Computed values

Calculations on the reaction OH* + BuPO3H2 → O2P(OH)Bu* + H2O (BuPO3H2 = butylphosphonic acid) on methyl-functionalized amorphous SiO<sub>2</sub> (model of SiOCH) with 2.8 Si-CH<sub>3</sub>/nm² and 1.4 OH/nm² (1.45 nm² periodic slab, gas held at 10 Pa) with transition-state theory on HSE06-D3(BJ)//r²SCAN+rVV10 (remark: not checked against measurements; one patch of a glass that a learned potential made; the slab may have a lower form) yield an Arrhenius activation energy for product desorption into the gas phase at 250 °C of 0.37 eV and a 250 °C desorption rate constant of the gaseous product, as log10(k/s⁻¹) of 11.7.
With RPBE//r²SCAN+rVV10, we obtain for the reaction SiMe3(NMe2) → C5H14NSi* + H* (by C-H scission; SiMe3(NMe2) = (dimethylamino)trimethylsilane) on bare Co(0001) surface (0.84 nm² supercell) (remark: not checked against measurements) a ΔE, separated reactants → adsorbed products, annealed surface of 0.77 eV.
With r2SCAN, we obtain for HfRuSi (P-62m) an a-axis lattice constant of 6.625 Å and a length of lattice vector c of 3.671 Å. In the lab, it shows a = 6.643, c = 3.646 Å.
With LAK, we obtain for Sc<sub>3</sub>Ni<sub>4</sub>Si<sub>4</sub> (Immm, #71) (r²SCAN geometry, a < b < c setting) a G/A (ballistic) across (111) of 0.363 ×10¹⁵ S/m².
Calculations on a Ga atom (bonded to 4 O at 1.83 to 1.88 Å) in amorphous In-Ga-Zn oxide (In:Ga:Zn = 3:1:1) (defect-free, quenched sample 3) with r2SCAN (remark: such values missed their lab check; a learned potential made the glass) yield a quadrupole interaction constant C_Q of the ⁷¹Ga nucleus of 12.7 MHz and an electric-field-gradient (EFG) asymmetry η of 0.78.
With HSE06, we obtain for Cu<sub>Mg</sub> in MgO (minimum-energy configuration at every charge state) (remark: the supercell may bias an open shell's anisotropy; not checked against measurements) a CTL (0/-1) referenced to the valence band edge, cell volume changed hydrostatically by -1.5% of 3.871 eV, a CTL (0/-1) referenced to the valence band edge, cell volume changed hydrostatically by +1.5% of 3.737 eV, a (0/-1) transition level above the valence band maximum under -2% biaxial (001) in-plane strain, for the lowest-energy orientation of 3.990 eV, a (0/-1) transition level above the valence band maximum under +2% biaxial (001) in-plane strain, for the lowest-energy orientation of 3.728 eV, an ε(0/-1) − E<sub>VBM</sub> for the lowest-energy orientation under [110] uniaxial stress at -1% strain of 3.828 eV and an ε(0/-1) − E<sub>VBM</sub> for the lowest-energy orientation under [110] uniaxial stress at +1% strain of 3.750 eV.
With r²SCAN-D4//ωB97X-D3(BJ), we obtain for the reactant complex of the gas-phase abstraction Ir(MeCp)(chd) + OH → Ir(cyclo[CH2CHCHCHCHCH])(MeCp) + H2O (doublet; chd: 1,3-cyclohexadiene) (remark: not checked against measurements) an enthalpy at 298 K with respect to the infinitely separated reactants of -147.8 kJ mol⁻¹.
With r²SCAN-D4//ωB97X-D3(BJ), we obtain for the gas-phase dissociation HfF4(NMe3) → HfF4 + NMe3 (remark: not checked against measurements) a bond strength (BDE, 0 K) of 1.19 eV.
Calculations on SiH<sub>3</sub>Br* → SiH<sub>2</sub>Br* + H* on C49 TiSi<sub>2</sub>(021) (Si-terminated, a < c < b setting) with harmonic transition-state theory on optB88-vdW//rev-vdW-DF2 (remark: the same calculation in rev-vdW-DF2 missed its lab check on barriers; the saddle has no imaginary mode on a rigid slab) yield a log10(k<sub>1</sub>/s⁻¹), forward step, T = 200 °C of 11.9, a log10(k<sub>1</sub>/s⁻¹), forward step, T = 300 °C of 11.9, a log10(k<sub>1</sub>/s⁻¹), forward step, T = 400 °C of 12.0, a log10 k<sub>b</sub> (s⁻¹ per site, unit coverages) at 300 °C of 3.1 and a log10 of the probability of reaction per surface impingement from the gas at 300 °C of -1.6.
With harmonic transition-state theory on optB88-vdW//rev-vdW-DF2, we obtain for the reaction Ta(CH3)2* → Ta(CH3)* + CH3* on Si-terminated TaSi2(10-12) (remark: the same calculation in rev-vdW-DF2 missed its lab check on barriers) a log10(k<sub>1</sub>/s⁻¹), forward step, T = 200 °C of 10.3, a log10(k<sub>1</sub>/s⁻¹), forward step, T = 300 °C of 10.7, a log10(k<sub>1</sub>/s⁻¹), forward step, T = 400 °C of 11.0 and a log10 k<sub>b</sub> (s⁻¹ per site, unit coverages) at 300 °C of 6.4.
With ωB97M-V//ωB97X-D3(BJ), we obtain for the gas-phase dissociation CoCl2(NMe3)⁺ (in loosely held pieces) → CoCl(NMe3)⁺ + Cl (remark: not checked against measurements; a ground state's spin is unsure) an energy of dissociation at 0 K of 1.96 eV.
With PBEsol + Landauer transport, we obtain for the fcc Cu(111) / D513 Pd2Al3(11-20) junction (stack order bottom → top, 20:3 coincidence-lattice match, strained by at most 1.1%, twist angle 13° between consecutive crystals' close-packed rows) (remark: the same calculation in r2SCAN missed its lab check on sharp joins of pure metals; an idealized interface) a specific resistance (resistance × area) of 0.663 fΩ m², a mean electron reflection probability for incidence from the lower Cu of 54.9 %, a mean electron reflection probability, upper Pd<sub>2</sub>Al<sub>3</sub> side of 11.2 % and a Landauer conductance per unit area of 0.4989 ×10¹⁵ S/m².
Calculations on the previously bare (111) facet of bixbyite-phase In<sub>2</sub>O<sub>3</sub> on which O atoms at an areal density of 1.7 nm⁻² have each been replaced with 2 Br (1.78 nm² surface cell) with r²SCAN+rVV10 yield a mean net atomic charge (Bader) of added Br with 2 In neighbours of -0.60 e and a d_Br-In (avg.), added Br bound to 2 In of 2.782 Å.
Calculations on a Ru atom (in H3O4Ru; bonded to 4 O, and to 2 Si and C of the surface) of reacted RuO4 (split into ORu (on C and Si) and 3 × OH (with H from the slab, on Si)) on 4H-SiC(0001), with one H on each top Si atom (coverage 1.02 per nm²) with PBEsol ΔSCF on r²SCAN+rVV10 geometries (remark: its lab check passed, but had no case like this; its calibration, in a metal, may not carry over; other products may be lower; less sure for a transition metal in a compound) yield a Ru 3d5/2 core-level binding energy (CLBE, from the surface's pre-adsorption vacuum level, aligned to one measured peak) of 285.69 eV.
With r²SCAN+rVV10, we obtain for the reaction Si-Si + H2O → Si-OH + H-Si of one molecule with one Si-Si bond in hydrogenated silicon-rich silicon nitride (SRN, a-SiN:H, H atomic fraction 13%) represented by Si<sub>52</sub>N<sub>56</sub>H<sub>16</sub> (at one 2.37 Å bond picked for a low product, with the attacked Si bonded to 3 N and 1 Si, and the leaving Si to 3 N and 1 Si at angles of 98°, 98° and 117° to the bond) (remark: this method missed its lab check on reaction energies; the glass is a bond-switching model) an overall reaction energy from the free gas molecule and guest-free glass to the product (negative if downhill) of -3.05 eV.
With HSE06, we obtain for a nearest-neighbor C<sub>As</sub>–Vac<sub>As</sub> pair in AlAs (minimum-energy configuration at every charge state) (remark: not checked against measurements) a relaxation volume of the defect with charge +2, electron chemical potential at the VBM of -12.3 Å^3, a defect relaxation volume in charge state +2 at E<sub>F</sub> = E<sub>CBM</sub> of -19.2 Å^3, a min. slope of formation energy vs. (001) biaxial tensile strain across orientational variants of the defect, q = +2, E<sub>F</sub> = VBM of 23 meV/%, a biaxial strain coefficient of the defect formation energy ((001) plane, tensile positive), highest value over all orientations, charge state +2, Fermi energy at the valence-band edge of 80 meV/%, a strain derivative of the defect formation energy for uniaxial stress along [110] (tensile strain positive), charge state +2, E<sub>F</sub> at the VBM, minimum over defect orientations of -11 meV/% and a maximum strain derivative of the defect formation energy over orientations, uniaxial tension along [110], charge state +2, Fermi level at the VBM of 41 meV/%.
Calculations on the bcc Mo(110) / D022 Al3Hf(112) junction (stack given from the bottom up, 12/3 in-plane cell matching, maximum strain 0.8%, parallel close-packed rows) with RPBE (remark: the same calculation in r2SCAN missed its lab check; an idealized interface) yield a work of adhesion between lower Mo and upper Al<sub>3</sub>Hf of 3.56 J/m^2.
With CCSD(T)//PBE0-D3(BJ), we obtain for the gas-phase reaction Al(CH3CH(CH2)CH3)2Br → Al(CH3CH(CH2)CH3)2 + Br (remark: not checked against measurements) a heat of reaction, ΔH, at 298 K of 446.6 kJ mol⁻¹.
Calculations on C substituting for Si at the (112)[1-10] Σ3 symmetric tilt grain boundary in fluorite-type CoSi<sub>2</sub> (solute concentration at the boundary of 1 atom/1.04 nm²) with PBEsol (remark: not checked against measurements; the fracture surfaces are metastable) yield a Rice-Wang embrittlement energy per solute atom, signed negative for embrittlers and positive for cohesion enhancers, solute at its lowest-energy site on either fracture surface of -1.32 eV.
With r2SCAN, we obtain for HfNiAl (P-62m) (r2SCAN structure) a resistivity–mean free path product for transport along a, constant-λ approximation of 104 ×10⁻¹⁶ Ω m², a ρ₀λ product along c (constant mean free path approximation) of 8.83 ×10⁻¹⁶ Ω m² and a constant-mean-free-path ρλ (harmonic mean over the three principal axes) of 22.7 ×10⁻¹⁶ Ω m².
Calculations on the aqueous cleavage of the In-O bond of In(OH)2(H2O)-OGa(OH)2(H2O) (a cluster model of an oxide of In, Ga, Zn or Sn, such as IGZO or ITO) by H2O2 (keeping its O-O bond) (pathway with the entering group first bound to the metal, at 1 M etchant with 3 more explicit waters) with LC-ωPBE-D3(BJ)/SMD//B3LYP-D4 (remark: this method missed its lab check; includes the metal's uptake of water; the metal may hold too few waters; forms with a further bridge, which can be much lower, were left out) yield a G<sub>rel</sub> of the product complex (25 °C, reference: infinitely separated reactants) of -8.5 kJ mol⁻¹.
Calculations on a Zn atom (bonded to 5 O; 2.63 Å from the defect) at interstitial H (charge -1; as a hydroxyl; nearest metals Zn at 2.5 Å, In at 2.6 Å, Ga at 2.6 Å, Zn at 2.6 Å and Zn at 2.7 Å) in amorphous In-Ga-Zn oxide (In:Ga:Zn = 2:1:2) with r2SCAN (remark: such values missed their lab check; a learned potential made the glass; it may ionize in a larger cell; metals trap two of the electrons, and in HSE06 such forms are almost never as stable as charge +1; the sign means little, as η is near 1) yield a ⁶⁷Zn quadrupolar coupling constant C_Q of 18.0 MHz and an electric-field-gradient (EFG) asymmetry η of 0.95.
Calculations on the gas-phase reaction [SnF2]2 → 2 SnF2 with a collision-limit estimate on CCSD(T)//PBE0-D3(BJ) (remark: not checked against measurements) yield a log10(k∞,max/s⁻¹) at 200 °C of 1.0, a log10(k∞,max/s⁻¹) at 300 °C of 3.9 and a log10(k∞,max/s⁻¹) at 400 °C of 6.0.
With HSE06, we obtain for Ti on Hf's site in a stack of amorphous HfO2 between TiN(001) electrodes with 5.2 more O per nm² (9.6 Å from the electrode's outer plane at interface 2, in the amorphous HfO2, at a site bonded to 7 O, 8.6×10¹³ per cm²) (remark: one site in one model) a charge state at the electrode Fermi level of 0.00 e, an electrons donated by the defect to the electrode (Bader) of -0.01, a shortest bond length of the Ti atom, to O of 1.84 Å and a QTAIM atomic charge of Ti of 2.41 e.